[hybrid DFT (HSE06)] monoclinic SrCuNiF6 (C2): average volume per atom = 14.2 Å³/atom
[DFT (PBEsol)] monoclinic MnFe3Al2B4 (Cm): average volume per atom = 9.0 Å³/atom
[PBEsol+D3(BJ)] monoclinic Cd4Te2SSe (Cm): average volume per atom = 29.6 Å³/atom
[DFT (PBEsol)] hexagonal ZrFe3B2 (P6/mmm): average volume per atom = 10.3 Å³/atom
[DFT (PBEsol)] TaTi3V6Cu2 (R3m): average volume per atom = 14.1 Å³/atom
[MACE-MPA-0 (machine-learned potential)] tetragonal IrCoAl2 (P4/mmm): average volume per atom = 12.8 Å³/atom
[DFT (r2SCAN)] rhombohedral MgPdO3 (R-3): average volume per atom = 10.5 Å³/atom
[DFT (r2SCAN)] monoclinic V2O3 (C2/m): average volume per atom = 9.6 Å³/atom; vs experiment: V2O3 (R-3c): volume 9.88 Å³/atom (diffraction)
[SevenNet-l3i5 (machine-learned potential)] tetragonal BaPt2Al2 (I4/mmm): average volume per atom = 22.0 Å³/atom
[mBEEF] SrSnF6 (R-3m): average volume per atom = 14.2 Å³/atom
[DFT (r2SCAN)] rhombohedral Cs3Ag3As2 (R-3m): average volume per atom = 33.4 Å³/atom
[DFT (PBEsol)] orthorhombic ThCrS3 (Pnma) (remark: not the ground state): average volume per atom = 18.4 Å³/atom
[DFT (r2SCAN)] Ti4IrAu (P4/mmm): average volume per atom = 16.2 Å³/atom
[DFT (r2SCAN)] Au4Ag5In (C2/m): average volume per atom = 17.8 Å³/atom
[PET-OMat-S (machine-learned potential)] tetragonal FeCoZn (I4mm): average volume per atom = 12.2 Å³/atom
[PET-OMat-S (machine-learned potential)] tetragonal Ta8Pt (I4/mmm): average volume per atom = 17.9 Å³/atom
[PET-MAD-S 1.6 (machine-learned potential)] tetragonal NiAl2 (I4/mmm): average volume per atom = 15.0 Å³/atom
[PET-OMAD-S (machine-learned potential)] tetragonal SrRh2Sn2 (P4/nmm): average volume per atom = 21.6 Å³/atom
[PET-OMAD-S (machine-learned potential)] orthorhombic TiVN (Cmmm): average volume per atom = 11.2 Å³/atom
[PET-MAD-S 1.6 (machine-learned potential)] Ta3RhPt2 (P4/mmm): average volume per atom = 16.0 Å³/atom
[DFT (PBEsol)] tetragonal LaGa6 (P4/nbm): average volume per atom = 19.6 Å³/atom
[r2SCAN+D3(BJ)-ATM] Nb2Ir2In (P4/mbm): average volume per atom = 17.3 Å³/atom
[PET-OMat-S (machine-learned potential)] hexagonal CrRh3 (P6_3/mmc): average volume per atom = 13.4 Å³/atom
[hybrid DFT (HSE06)] orthorhombic CuNi5Ag6Al4 (Fmm2): average volume per atom = 14.0 Å³/atom
[DFT (r2SCAN)] tetragonal BaAl2S4 (P4/nbm): average volume per atom = 25.8 Å³/atom
[DFT-LDA] cubic BaSrNiSbO6 (F-43m): average volume per atom = 11.9 Å³/atom
[DFT (r2SCAN)] hexagonal Y6RuSb2 (P-62m): average volume per atom = 27.3 Å³/atom
[PET-MAD-S 1.6 (machine-learned potential)] monoclinic FrAsSe3 (P2_1): average volume per atom = 35.8 Å³/atom
[DFT-LDA] TaWS4 (Pmma): average volume per atom = 17.6 Å³/atom
[SevenNet-l3i5 (machine-learned potential)] orthorhombic NiPt2Ag5 (Cmmm): average volume per atom = 16.5 Å³/atom
[DFT (PBEsol)] orthorhombic Ti3NbIr4Co4 (Imm2): average volume per atom = 13.0 Å³/atom
[r2SCAN+D3(BJ)] tetragonal Pd5SnSe2 (I4/mmm): average volume per atom = 17.8 Å³/atom